Benchmark for Gd2InGe2 (P4/mbm)

### Lattice constant c
| source | value | notes |
|---|---|---|
| experiment | 4.23 Å | 120 K, diffraction |
| PBE+U | 4.238 Å | calculated |

### Lattice constant a
| source | value | notes |
|---|---|---|
| experiment | 7.339 Å | single crystal, 120 K, single-crystal X-ray diffraction |
| PBE+U | 7.5 Å | calculated |

### Volume
| source | value | notes |
|---|---|---|
| experiment | 22.78 Å³/atom | 120 K, diffraction |
| GGA-PBE | 23.77 Å³/atom | calculated |
| PBE+U | 23.84 Å³/atom | calculated |
| r²SCAN | 23.32 Å³/atom | calculated |